Calculations on YCu2 (space group Imma, orthorhombic) with r2SCAN+rVV10 yield a lattice parameter along the a axis of 4.252 Å, a length of lattice vector b of 6.804 Å and a unit-cell edge length c of 7.217 Å. In the lab, it shows a = 4.308, b = 6.891, c = 7.303 Å (diffraction, on the paper's own axes).
With r2SCAN+rVV10, we obtain for NaYbS2 (space group R-3m, rhombohedral) a lattice parameter along the a axis of 3.931 Å and a unit-cell edge length c of 19.370 Å. In experiments on NaYbS2 (R-3m), a = 3.91, c = 20 Å (diffraction).
Calculations on smithsonite (ZnCO3) (space group R-3c, rhombohedral) with vdW-DF2 yield a lattice parameter along the a axis of 4.777 Å and a unit-cell edge length c of 15.437 Å. Measurements on ZnCO3 (R-3c) find a = 4.64, c = 14.98 Å (G0_1 type).
Calculations on Heusler Pd2HfGa with LDA yield a lattice parameter along the a axis of 6.284 Å.
With r²SCAN, we obtain for C14 TaFe2 a lattice parameter along the a axis of 4.862 Å and a unit-cell edge length c of 7.909 Å. Experiment gives it a = 4.827, c = 7.838 Å (C14, 298 K).
With vdW-DF-cx, we obtain for Lu5Si3 (space group P6_3/mcm, hexagonal) a lattice parameter along the a axis of 8.149 Å and a unit-cell edge length c of 6.062 Å. In the lab, it shows a = 8.21, c = 6.14 Å (Mn5Si3 type).
Calculations on CdI2-type MgI2 (space group P-3m1, trigonal) with LDA yield a lattice parameter along the a axis of 4.076 Å and a unit-cell edge length c of 6.688 Å. As measured, it has a = 4.14 Å (CdI2 type).
Calculations on Au2HfAl (space group Fm-3m, cubic) with HSE06+D3 yield a lattice parameter along the a axis of 6.486 Å. When it is measured, a = 6.55 Å (Cu2AlMn type, from two-phase alloy of this nominal composition, X-ray powder diffraction).
Calculations on Laves phase CsBi2 (space group Fd-3m) with RPBE yield a lattice parameter along the a axis of 10.018 Å. As measured, it has a = 9.76 Å (C15 Cu2Mg type).
With BEEF-vdW, we obtain for CsPbI2Br (space group Pnma, orthorhombic) a lattice parameter along the a axis of 9.201 Å, a length of lattice vector b of 11.982 Å and a unit-cell edge length c of 8.860 Å.
Calculations on orthorhombic alpha-CuSCN with RPBE yield a lattice parameter along the a axis of 6.915 Å, a length of lattice vector b of 11.133 Å and a unit-cell edge length c of 7.436 Å. In the lab, it shows a = 6.662, b = 10.994, c = 7.224 Å (diffraction, on the paper's own axes).
With AM05, we obtain for Cs2CdGe3S8 (space group P212121) a lattice parameter along the a axis of 7.499 Å, a length of lattice vector b of 13.687 Å and a unit-cell edge length c of 17.126 Å. When Cs2CdGe3S8 (P212121) is measured, a = 7.419, b = 12.51, c = 17.084 Å (293 K, diffraction, on the paper's own axes).
Calculations on ilmenite-type MgSiO3 with rev-vdW-DF2 yield a lattice parameter along the a axis of 4.766 Å and a unit-cell edge length c of 13.628 Å. Experiment gives it a = 4.728, c = 13.559 Å (ilmenite type).
With LAK, we obtain for alpha-Sr3(PO4)2 (space group R-3m) a lattice parameter along the a axis of 5.414 Å and a unit-cell edge length c of 19.932 Å. In experiments on it, a = 5.39, c = 19.79 Å.
Calculations on A15 V3Ge (space group Pm-3n, cubic) with r2SCANh yield a lattice parameter along the a axis of 4.736 Å. As measured, it has a = 4.78 Å (A15).
Calculations on hambergite (Be2(BO3)(OH)) with HSEsol yield a lattice parameter along the a axis of 4.397 Å, a length of lattice vector b of 9.726 Å and a unit-cell edge length c of 12.044 Å. Experiment gives it a = 4.43, b = 9.776, c = 12.194 Å (diffraction, on the paper's own axes).
Calculations on haydeeite (Cu3Mg(OH)6Cl2) with B3LYP yield a lattice parameter along the a axis of 6.339 Å and a unit-cell edge length c of 5.912 Å. Experimentally, it has a = 6.273, c = 5.747 Å (293 K, diffraction).
Calculations on InBr (space group Cmcm, orthorhombic) with revPBE+D3 yield a lattice parameter along the a axis of 4.508 Å, a length of lattice vector b of 12.216 Å and a unit-cell edge length c of 4.582 Å. As measured, it has a = 4.46, b = 12.39, c = 4.73 Å (diffraction, on the paper's own axes).
Calculations on ZrCl4 (space group P2/c, monoclinic) with r2SCAN-L yield a lattice parameter along the a axis of 6.437 Å, a length of lattice vector b of 7.488 Å, a unit-cell edge length c of 6.256 Å and a lattice parameter β of 108.65 °. In the lab, ZrCl4 (P2/c) shows a = 6.361, b = 7.407, c = 6.256 Å (X-ray diffraction, on the paper's own axes).
Calculations on α-Bi2O3 (space group P21/c) with r²SCAN yield a lattice parameter along the a axis of 5.870 Å, a length of lattice vector b of 8.222 Å, a unit-cell edge length c of 7.514 Å and a lattice parameter β of 112.94 °. As measured, it has a = 5.849, b = 8.166, c = 7.51 Å (monoclinic alpha, P21/c setting, on the paper's own axes).
With LAK, we obtain for Ag2MoI4O14 (space group C2/c) a lattice parameter along the a axis of 12.830 Å, a length of lattice vector b of 5.788 Å, a unit-cell edge length c of 17.721 Å and a lattice parameter β of 98.99 °.
Calculations on tolbachite (CuCl2) with PBE+D3 yield a lattice parameter along the a axis of 6.919 Å, a length of lattice vector b of 3.292 Å, a unit-cell edge length c of 6.668 Å and a lattice parameter β of 120.99 °. In the lab, it shows a = 6.799, b = 3.294, c = 6.772 Å (monoclinic layered, 2.55 K, neutron powder diffraction, on the paper's own axes).
Calculations on BaLa2In2S7 (space group Pbam, orthorhombic) with PBE0 yield a lattice parameter along the a axis of 11.665 Å, a length of lattice vector b of 12.478 Å and a unit-cell edge length c of 4.072 Å.
With LDA, we obtain for orthorhombic LaScO3 a lattice parameter along the a axis of 5.710 Å, a length of lattice vector b of 7.962 Å and a unit-cell edge length c of 5.595 Å. When it is measured, a = 5.794, b = 8.095, c = 5.678 Å (295 K, on the paper's own axes).
Calculations on L12 Zr3Al with optB86b-vdW yield a lattice parameter along the a axis of 4.352 Å. Measurements on it find a = 4.37 Å (L1_2).
Calculations on PbTaSe2 (space group P-6m2, hexagonal) with OFR2 yield a lattice parameter along the a axis of 3.434 Å and a unit-cell edge length c of 9.314 Å. As measured, it has a = 3.44, c = 9.35 Å (diffraction).
With r2SCAN0, we obtain for Co3O4 (space group Fd-3m) a lattice parameter along the a axis of 8.033 Å. Experiment gives it a = 8.084 Å (cubic).
With r²SCAN, we obtain for dolomite CaMg(CO3)2 a lattice parameter along the a axis of 4.810 Å and a unit-cell edge length c of 15.938 Å. When CaMg(CO3)2 (R-3) is measured, a = 4.808, c = 16.01 Å (dolomite, hexagonal axes).
Calculations on MoSi2-type Hf2Cu (space group I4/mmm, tetragonal) with r2SCAN-L yield a lattice parameter along the a axis of 3.169 Å and a unit-cell edge length c of 11.165 Å. Experiment gives it a = 3.17, c = 11.133 Å (MoSi2 type).
Calculations on η-AuSn4 (space group Ccce, orthorhombic) with r²SCAN yield a lattice parameter along the a axis of 6.577 Å, a length of lattice vector b of 11.854 Å and a unit-cell edge length c of 6.538 Å. As measured, it has a = 6.516 Å (298 K, Bond X-ray diffractometry, on the paper's own axes).
With AM05, we obtain for alpha-MoSi2 (space group I4/mmm, tetragonal) a lattice parameter along the a axis of 3.182 Å and a unit-cell edge length c of 7.811 Å. In experiments on it, a = 3.2, c = 7.8 Å (tetragonal).
With GGA-PBE, we obtain for Pd2Si (space group P-62m, hexagonal) a lattice parameter along the a axis of 6.519 Å and a unit-cell edge length c of 3.529 Å. In experiments on it, a = 6.496, c = 3.433 Å (Fe2P type).